1. wurtzite HgTe: Stillinger-Weber (force field) average volume per atom 33.7 Å³/atom; vs expt.: HgTe (F-43m): volume 34.01 Å³/atom (diffraction)
2. triclinic Cs₂ZrBr₃Cl₃ in #1: LDA average volume per atom 29.4 Å³/atom
3. rhombohedral Cd₄MgS₅ in #160: r2SCAN average volume per atom 24.8 Å³/atom
4. cubic HfIrBi in #216, constrained to the HfCoBi lattice: evGW0@r²SCAN computed electronic band gap 1.04 eV
5. rhombohedral HfZrCO in #160: PBEsol (remark: doubtful) phonon-limited basal-plane resistivity at 300 K 28.04 μΩ·cm, c-axis electron-phonon resistivity at 300 K 71.36 μΩ·cm, total EPC strength λ 0.152, mean free path le of conduction electrons at 300 K 14.01 nm
6. monoclinic Cs₂PuBr₅Cl in #8: HSE06 (remark: doubtful: it includes the strain energy of another functional's geometry) enthalpy of mixing ΔH_mix from the P3̄m1 end members Cs₂PuCl₆ and Cs₂PuBr₆ 1.249 meV per atom
7. AgZr2Au3 in P4/mmm: PET-OMAD-S (machine-learned potential) (remark: without LO-TO splitting) ω_max(Γ) 175 1/cm
8. monoclinic Zr₃NbPd₄Ga₄ in #8: SG4 (remark: doubtful: it includes the strain energy of another functional's geometry) enthalpy of mixing ΔH_mix from the I4mm end members NbPdGa and ZrPdGa 10.93 meV per atom
9. orthorhombic CdPbPAs in #24: r2SCAN G_VRH 23.37 GPa, E_VRH 61.02 GPa, Poisson's ratio νH in the Hill approximation 0.305, isotropic aggregate VP 3.669 km/s, transverse wave speed cT in a polycrystalline solid 1.942 km/s, θD from elastic constants 211.6 K
10. trigonal Pb₂CoZnO₂Se₂ in #156: r2SCAN (remark: not the ground state; without LO-TO splitting) ω_max(Γ) 569 1/cm
11. In5AlAs6 in R3: r2SCAN computed electronic band gap 0.50 eV
12. orthorhombic La₂Zn₂GeIn in #38: PBEsol computed electronic band gap 0.00 eV